Formula & Space group & Case & Theory & Result & measured \\
\hline
R8 Si & R-3 & - & GFN1-xTB (tight binding) & isotropic aggregate VS 4.364 km/s; Debye temperature from elastic wave velocities 531.9 K & Si (Fd-3m): transverse speed of sound = 5.84 km/s (approximate, anisotropic); Si (phase not stated): Debye temperature = 645 K (listed as high-temperature value) \\
monoclinic BPO4 (boron phosphate) & P21, no. 4 & at 15 GPa & PET-OMat-S+D3(BJ) (machine-learned potential) & mean atomic volume 9.1 Å^3/atom & BPO4 (P3121) at ambient pressure: volume = 9.48 Å³/atom (diffraction) \\
tetragonal TaHfC2 & P4/mmm, no. 123 & - & revPBE & density of states within about 0.2 eV of the Fermi energy 0.273 states/eV per atom; mean magnitude of the group velocity on the Fermi surface 7.952 10⁵ m/s & - \\
rhombohedral AgCrSSe & R3m, no. 160 & - & revPBE & calculated VBM–CBM gap 0.17 eV & - \\